Simulation summary

Formula & Symmetry & Functional & Remark & Total magnetic moment per atom [Bohr magnetons per atom] & lab value \\
\hline
La2MgAg & Fm-3m, no. 225 & DFT (r2SCAN) & - & 0.15 & - \\
RbAg2NbS4 & C2 & r²SCAN+rVV10 & - & 0.00 & - \\
Ba2FeIF6 & P4/mmm, no. 123 & r²SCAN+U & - & 0.00 & - \\
LiBa4B3N6 & Im-3m, no. 229 & DFT (r2SCAN) & - & 0.00 & - \\
CuFeSe2 & I-42d & DFT (r2SCAN) & - & 0.00 & - \\
KNiBr3 & Pnma, no. 62 & r²SCAN+rVV10 & - & 0.00 & - \\
KAgPO4 & Pccm, no. 49 & DFT (r2SCAN) & - & 0.00 & - \\
LaPt3As & P4/nmm & DFT (r2SCAN) & - & 0.00 & - \\
Cs2CdCrCl6 & P4_2/mnm, no. 136 & DFT (PBE) & - & 0.40 & - \\
K2BiNbO6 & Amm2 & DFT (r2SCAN) & - & 0.00 & - \\
K2ZnAs2 & C2/c & HSEsol & - & 0.00 & - \\
YbMnB4 & Cmmm, no. 65 & DFT (r2SCAN) & - & 0.00 & - \\
NaSr2LaTe4 & Pm, no. 6 & DFT (r2SCAN) & - & 0.00 & - \\
BaCu(CO3)F2 & P63/m & r²SCAN+rVV10 & - & 0.12 & - \\
Cu2Cr2O7Cl2 & C2 & DFT (r2SCAN) & - & 0.00 & - \\
FeBe2 & Fd-3m, no. 227 & DFT (PBE) & - & 0.56 & FeBe2 (P63/mmc): net moment = 0.647 μB/atom (at 5 K, by magnetisation measurements) \\
Cs2ZnBrCl3 & P2_12_12_1, no. 19 & HSEsol & - & 0.00 & - \\
ZrMn6Fe2Sn4 & P6/mmm, no. 191 & DFT (r2SCAN) & - & 2.05 & - \\
PtS2Br6 & P-1, no. 2 & r²SCAN+rVV10 & - & 0.00 & - \\
LiOsWO6 & P4_2nm, no. 102 & DFT (r2SCAN) & - & 0.00 & - \\
NiMn2ReO6 & R3, no. 146 & r²SCAN+U & - & 0.00 & - \\
Cs2PbSnI6 & Fm-3m, no. 225 & hybrid DFT (HSE06) & - & 0.00 & - \\
Th2Ti2Sb2O3 & I4/mmm & DFT (r2SCAN) & the magnetic order is undecided & 0.05 & - \\
YMgAl & R-3m, no. 166 & DFT (PBEsol) & - & 0.00 & - \\